Simulation summary

compound & symmetry & system & lab value & method & remark & result \\
\hline
MgFeRh4Al2 & P4/mmm & - & - & r2SCAN+SOC & - & magnetic anisotropy constant -0.11 MJ/m³; magnetic anisotropy energy -0.073 meV per magnetic atom \\
Ba$_{4}$RhPt & C2/c & - & - & r2SCAN+rVV10 & - & energy above hull 30 meV/atom; cohesive energy 3.87 eV/atom; states at Fermi level 0.48 per eV per atom; unenhanced Sommerfeld coefficient 6.78 mJ/(mol K²); density 5.63 g/cm³ \\
BaSm$_{2}$PtO$_{5}$ & P4/mbm & La$_{Ba}$ & - & r2SCAN with HSE06 band edges & further charges may be stable; 4f levels left out & transition level above valence band (+1/-1) 2.95 eV; transition level below conduction band (+1/-1) 0.95 eV \\
MgIrB$_{4}$ & Pbam & Mössbauer signal from 193Ir nuclei & - & r²SCAN & - & quadrupole splitting (Ir) 1.33 mm/s; field gradient Vzz (Ir) 8.46 ×10²¹ V/m²; field gradient's asymmetry (Ir) 0.35 \\
Na3Pa2NpN6 & C2/m & - & - & r²SCAN & - & electrons per atom (filled shells, Pa 6d) 1.9; band centre from the valence band top (filled shells, Pa 6d) -3.25 eV; electrons per atom (filled shells, Pa 5f) 1.6; band centre from the valence band top (filled shells, Pa 5f) -2.01 eV; electrons per atom (filled shells, Np 6d) 1.8; band centre from the valence band top (filled shells, Np 6d) -3.22 eV \\
Rb$_{3}$Ag$_{2}$CuCl$_{8}$ & C2/m & - & - & r2SCAN+U+rVV10 & - & electrons per atom (filled shells, Cl 3p) 5.6; band centre from the valence band top (filled shells, Cl 3p) -2.00 eV \\
HgFe2Br8 & C2/m & - & - & r2SCAN+U+rVV10 & - & field gradient Vzz (Hg) 7.00 ×10²¹ V/m²; field gradient's asymmetry (Hg) 0.54; quadrupole coupling size (Hg) 65.5 MHz; highest NQR line (Hg) 34.3 MHz \\
Mg3Ir2PtIn3 & P-62m & - & - & r²SCAN & - & field gradient Vzz (Ir) 7.71 ×10²¹ V/m²; field gradient's asymmetry (Ir) 0.00 \\
CaAu$_{2}$F$_{8}$ & P4/mcc & - & - & r²SCAN & - & field gradient Vzz (Au) -21.7 ×10²¹ V/m²; field gradient's asymmetry (Au) 0.13 \\
Ca$_{5}$SbP$_{2}$ & I4/mcm & - & - & r2SCAN+rVV10 shifted to the HSE06 gap & - & birefringence at 589 nm 0.188; onset of direct absorption at 1 per μm 1.19 eV \\
BaSrAu$_{4}$ & Immm & - & - & r²SCAN & - & field gradient Vzz (Au) 26.8 ×10²¹ V/m²; field gradient's asymmetry (Au) 0.07; quadrupole coupling size (Au) 354 MHz; highest NQR line (Au) 177 MHz \\
BaAgAuSn$_{2}$ & I-4m2 & - & - & r²SCAN & - & field gradient Vzz (Au) -2.29 ×10²¹ V/m²; field gradient's asymmetry (Au) 0.00; quadrupole coupling size (Au) 30.3 MHz; highest NQR line (Au) 15.2 MHz \\
Y3Cu3Sb4 & I-43d & O on Sb's site & - & HSE06 & - & transition level above valence band (+1/0) 0.38 eV; transition level below conduction band (+1/0) 0.25 eV; transition level above valence band (0/-1) 0.49 eV; transition level below conduction band (0/-1) 0.14 eV \\
Zr$_{3}$Ir$_{2}$PtAl$_{3}$ & P-62m & - & - & r²SCAN & - & quadrupole coupling size (Ir) 885 MHz; highest NQR line (Ir) 442 MHz; field gradient Vzz (Pt) 20.8 ×10²¹ V/m²; field gradient's asymmetry (Pt) 0.00 \\
TiMn2AlC2 & P63/mmc & - & - & r2SCAN+SOC & - & orbital moments (spins along c, Mn) 0.013 μB; orbital moments (spins along a, Ti) -0.014 μB; orbital moments (spins along a, Mn) 0.021 μB \\
Sc$_{5}$Mg$_{2}$Pd$_{2}$Au & P4/mbm & Mössbauer signal from 197Au nuclei & - & r²SCAN & - & quadrupole splitting (Au) 1.38 mm/s; field gradient Vzz (Au) 13.0 ×10²¹ V/m²; field gradient's asymmetry (Au) 0.00 \\
RbK2CrF8 & P2/m, no. 10 & - & - & r2SCAN+U & - & mean electron effective mass 17.00 m_e \\
SrTa$_{2}$Ir$_{2}$ & I4/mmm & Mössbauer signal from 193Ir nuclei & - & r²SCAN & - & quadrupole splitting (Ir) -4.06 mm/s; field gradient Vzz (Ir) -26.3 ×10²¹ V/m²; field gradient's asymmetry (Ir) 0.00 \\
C$_{2}$H$_{8}$Cl$_{2}$MnN$_{4}$O$_{2}$ & Iba2 & - & - & r2SCAN+rVV10 & - & rms displacement along one axis at 0 K (Mn) 0.052 Å; rms displacement along one axis at 0 K (C) 0.062 Å; rms displacement along one axis at 0 K (O) 0.070 Å; rms displacement along one axis at 0 K (N) 0.081 Å; rms displacement along one axis at 0 K (H) 0.150 Å; rms displacement along one axis at 0 K (Cl) 0.062 Å \\
Sr2CuGaO3S & P4/nmm & Mg on Ga's site, in the growth that favours it most & - & r2SCAN with HSE06 band edges & - & formation energy with Fermi level at valence band top (charge 0) 0.63 eV; formation energy with Fermi level at valence band top (charge -1) 0.73 eV \\
Sr$_{4}$Ca$_{5}$Mg$_{2}$ & P2/m & - & - & r²SCAN & - & net magnetic moment 0.00 μB/atom \\
Hf$_{6}$Rh$_{7}$Al$_{16}$ & Fm-3m & V$_{Hf}^{0}$, Hf-rich chemical potentials & - & r²SCAN & - & unrelaxed formation energy 3.61 eV \\
AuAlS$_{2}$ & P6$_{3}$/mmc & - & - & r2SCAN+SOC & - & undoped Seebeck coefficient (900 K) -573 μV/K \\
PbI$_{2}$/WSeTe vdW heterojunction & - & - & - & r2SCAN+rVV10 with HSE06 band edges & - & electron barrier from the lower sheet into the upper -1.154 eV \\
AlVTe$_{2}$O$_{8}$ & P2$_{1}$/c & using the r2SCAN-rVV10 relaxed structure & band gap = 2.9 eV (UV-vis diffuse reflectance) & G0W0 from PBE & - & theoretical least direct gap 4.47 eV \\
Li$_{3}$HoSb$_{2}$ & P-3m1 & O$_{Sb}$ & - & HSE06 & 4f levels left out & transition level above valence band (+1/0) 0.08 eV; transition level below conduction band (+1/0) 0.06 eV \\
Sr$_{2}$Co$_{2}$Ge$_{2}$N & C2/m & - & - & r²SCAN & The state that began with all its spins parallel has moments of quite other sizes, and lies 11 meV per spin above this order in r2SCAN, which is far less than in the model. So its spins don't follow the model, and none of these values can be relied on & Curie Weiss temperature 53 K \\
Pb$_{3}$SnTe$_{4}$ & Pm-3m & electron transport & - & HSE06+SOC & - & Seebeck coefficient at 900 K (doping 1e+18 per cm³) -42 μV/K; Seebeck coefficient at 900 K (doping 1e+19 per cm³) -72 μV/K; Seebeck coefficient at 900 K (doping 1e+20 per cm³) -123 μV/K \\
CrPd$_{14}$Ge & P4/mmm & - & - & r2SCAN+SOC & - & magnetic anisotropy constant -0.0032 MJ/m³; magnetic anisotropy energy -0.0047 meV per magnetic atom \\
Nb$_{4}$Rh$_{3}$Ir & Pmmm & Mössbauer signal from 193Ir nuclei & - & r²SCAN & - & quadrupole splitting (Ir) -0.64 mm/s; field gradient Vzz (Ir) -4.08 ×10²¹ V/m²; field gradient's asymmetry (Ir) 0.35 \\
ZrCo$_{2}$Al$_{5}$ & I4/mmm & - & - & r2SCAN+SOC & - & magnetic anisotropy constant -0.035 MJ/m³ \\
lutetium mononitride (LuN) & Fm-3m & free holes & - & HSE06+SOC & - & Seebeck coefficient at 600 K (doping 1e+18 per cm³) 558 μV/K; Seebeck coefficient at 600 K (doping 1e+19 per cm³) 364 μV/K; Seebeck coefficient at 600 K (doping 1e+20 per cm³) 188 μV/K; Seebeck coefficient at 600 K (doping 1e+21 per cm³) 70 μV/K \\